Simulation summary

Mg₂ZrRh intermetallic (space group I4/mmm) / DFT (r2SCAN) / electric field gradient Vzz at Zr -0.11 ×10²¹ V/m² / asymmetry parameter η of the Zr EFG tensor 0.00 / Zr NQCC (absolute value) 0.483 MHz / position of the highest-frequency peak in the zirconium NQR spectrum 0.145 MHz / electric field gradient Vzz at Rh -1.76 ×10²¹ V/m² / asymmetry parameter η of the Rh EFG tensor 0.00
TaGa₃ intermetallic (space group Imm2) / DFT (r2SCAN) / absorptive part of the interband relative permittivity at 3 eV 27 / absorptive part of the interband relative permittivity at 5 eV 15
YTaSn intermetallic (space group P4/nmm) / DFT (r2SCAN) / dNN(Ta–Sn) 2.92 Å / dNN(Y–Sn) 3.06 Å
K₅SiO₄(OH) (space group C2/m) / DFT (r2SCAN) / electron DOS mass mde 0.52 mₑ / CB effective density of states at 300 K 9.3e+18 cm^-3 / energy separation to the next conduction band 1.00 eV / effective hole mass 14 mₑ / density-of-states mass md* for holes 16 mₑ / valence band effective density of states Nv at 300 K 1.7e+21 cm^-3
copper nickel sulfide CuNi₂S₄ (space group Fd-3m) / DFT (r2SCAN) / μ0M 0.11 T / Fermi-level spin polarization 91 %
zinc iron gallium oxide ZnFeGaO₄ (space group Imma) / r²SCAN+U / shear modulus μ 80.6 GPa / E 212 GPa / lateral contraction ratio ν 0.31 / theoretical density 5.73 g/cm³ / hydrostatic bulk modulus 190 GPa / universal anisotropy 0.58
Zr2TaMo3 (space group R-3m) / DFT (r2SCAN) / shear modulus μ 64.3 GPa / E 173 GPa / lateral contraction ratio ν 0.35 / theoretical density 9.62 g/cm³ / hydrostatic bulk modulus 187 GPa / universal anisotropy 0.07
strontium manganese rhodium oxide SrMnRhO₆ (space group P312) / hybrid DFT (HSE06) / calculated direct band gap 1.40 eV
Al₂Am₂SiO₇ (space group P2₁) / DFT (r2SCAN) / dNN(Si–O) 1.60 Å / dNN(Al–O) 1.72 Å / dNN(Am–O) 2.46 Å
HgMnTeO₆ (space group P312) / r²SCAN+U shifted to the HSE06 gap / long-wavelength index of refraction 2.24 / electronic part of the relative permittivity (εel) 5.02 / refractive index n (λ = 589 nm) 2.35 / long-wavelength birefringence 0.123 / optical anisotropy Δn (589 nm) 0.146 / Abbe number (νd) 14
C₇H₃NO₄Pb (space group P2₁/c) / r²SCAN+rVV10 / 2p-projected electron count per O site in the occupied bands 4.7 / centre of gravity of the occupied O 2p states with respect to the top of the valence band -3.16 eV / 2p-projected electron count per N site in the occupied bands 3.6 / centre of gravity of the occupied N 2p states with respect to the top of the valence band -4.28 eV / 1s-projected electron count per H site in the occupied bands 0.7 / centre of gravity of the occupied H 1s states with respect to the top of the valence band -6.05 eV
Rb3CeY3Se8 (space group R-3m) / r²SCAN+rVV10 / dNN(Ce–Se) 2.87 Å / dNN(Y–Se) 2.87 Å / dNN(Rb–Se) 3.42 Å
Pd₆SnSbTe (space group I4mm) / DFT (r2SCAN) / average net Bader charge per Pd atom -0.26 e / average net Bader charge per Sn atom 0.85 e / average net Bader charge per Sb atom 0.51 e / average net Bader charge per Te atom 0.18 e
Ti₂Mn₂Fe₂GeSi (space group P-4m2) / DFT (r2SCAN) / 3d-projected electron count per Ti site in the occupied bands 3.1 / occupied Ti 3d band centre relative to EF -2.20 eV / 3d-projected electron count per Mn site in the occupied bands 5.8 / occupied Mn 3d band centre relative to EF -2.97 eV / 3d-projected electron count per Fe site in the occupied bands 6.8 / occupied Fe 3d band centre relative to EF -2.62 eV
C15H11IO4 (space group P-1) / r²SCAN+rVV10 shifted to the HSE06 gap / long-wavelength index of refraction 1.85 / electronic part of the relative permittivity (εel) 3.41 / refractive index n (λ = 589 nm) 1.92 / long-wavelength birefringence 0.222 / optical anisotropy Δn (589 nm) 0.273 / Abbe number (νd) 15
thallium strontium zinc fluoride Tl₃SrZn₂F₉ (space group P-3m1) / DFT (r2SCAN) / cell volume per atom 16.1 A^3/atom
AgGaTe₂ (silver gallium telluride) (space group P-4m2) / r²SCAN+rVV10 / band-gap shift per unit pressure 54.9 meV/GPa / calculated bandgap volume deformation potential αV -2.71 eV / calculated direct band gap deformation potential ∂Eg,dir/∂ln V -2.71 eV / hydrostatic bulk modulus 49.4 GPa [observed: AgGaTe2 (I-42d): bulk modulus 41.21 GPa (powder)]
rubidium thallium protactinium selenide Rb₃TlPa₂Se₆ (space group C2/m) / r²SCAN+rVV10 / largest sphere-integrated spin magnetic moment 0.95 μB
Ti₄Rh₂Zn₃ intermetallic (space group C2/m) / DFT (r2SCAN) / ⟨V_Bader⟩(Ti) 11.2 Å^3 / ⟨V_Bader⟩(Rh) 21.3 Å^3 / ⟨V_Bader⟩(Zn) 15.9 Å^3
ZrPt intermetallic (space group Pnma) / DFT (r2SCAN) / bare conduction-electron plasma energy Ep 3.47 eV / smallest principal Drude plasma energy ħω_p 3.05 eV / lowest volume plasmon energy Ep 13.73 eV / αs (opaque sample) 47 % / visible light transmittance of a 10 nm film 24 % / hyperbolic window width 0.00 eV
potassium scandium zirconium sulfide K₂Sc₂ZrS₆ (space group C2/m) / DFT (r2SCAN) / r2SCAN band gap before spin-orbit correction 1.87 eV
NpB₁₂H₁₂ (space group P1) / r²SCAN shifted to the HSE06 gap / calculated absorption onset relative to the band gap 0.02 eV / direct absorption edge (α = 10 μm⁻¹) 3.13 eV / optical absorption coefficient for vertical transitions at a wavelength of 589 nm 4.6 per μm / theoretical maximum power conversion efficiency of a 0.5 μm thick solar cell from direct absorption 28.2 %
Ba₇H₁₂Br₂ (space group P-6) / DFT (r2SCAN) / ab-plane hole mass 13 mₑ / c-axis hole effective mass 1.1 mₑ
Mg₂Ga₂Al₃ intermetallic (space group Cmmm) / DFT (r2SCAN) / ratio of absorption cross-section to particle volume for a small sphere suspended in water at wavelengths of 400 to 700 nm 5.0 μm²/μm³ / ratio of absorption cross-section to particle volume for a small sphere suspended in water at wavelengths of 700 to 1350 nm 1.3 μm²/μm³
YFeSn3 (space group Amm2) / DFT (r2SCAN) / ⟨V_Bader⟩(Y) 17.1 Å^3 / ⟨V_Bader⟩(Fe) 16.0 Å^3 / ⟨V_Bader⟩(Sn) 29.1 Å^3
RuRh intermetallic (space group P-6m2) / DFT (r2SCAN) / ε1 at 633 nm -19 / imaginary part of the dielectric function at 633 nm 50
C₁₅H₁₃BrN₂O (space group P2₁) / DFT (r2SCAN) / r2SCAN band gap before spin-orbit correction 3.37 eV
C₁₆H₃₆Cu₂F₁₂N₆O₄P₂ (space group P-1) / r²SCAN+rVV10 / electric field gradient Vzz at Cu -8.21 ×10²¹ V/m² / asymmetry parameter η of the Cu EFG tensor 0.36 / Cu NQCC (absolute value) 43.7 MHz / position of the highest-frequency peak in the copper NQR spectrum 22.3 MHz / electric field gradient Vzz at P 0.22 ×10²¹ V/m² / asymmetry parameter η of the P EFG tensor 0.48
PtCu₂Al₆ intermetallic (space group Immm) / DFT (r2SCAN) / absorptive part of the interband relative permittivity at 0.5 eV 75 / absorptive part of the interband relative permittivity at 0.75 eV 33 / absorptive part of the interband relative permittivity at 1 eV 14 / absorptive part of the interband relative permittivity at 1.25 eV 7.8 / absorptive part of the interband relative permittivity at 1.5 eV 5.0 / absorptive part of the interband relative permittivity at 2 eV 3.2
La2AuAl7 (space group P-4m2) / DFT (r2SCAN) / cell volume per atom 20.9 A^3/atom
Ca₂NiAl₃ intermetallic (space group R-3m) / DFT (r2SCAN) / cell volume per atom 19.4 A^3/atom
Ta₂W intermetallic (space group P-3m1) / DFT (r2SCAN) / ratio of absorption cross-section to particle volume for a small sphere suspended in water at wavelengths of 400 to 700 nm 13 μm²/μm³ / ratio of absorption cross-section to particle volume for a small sphere suspended in water at wavelengths of 700 to 1350 nm 5.7 μm²/μm³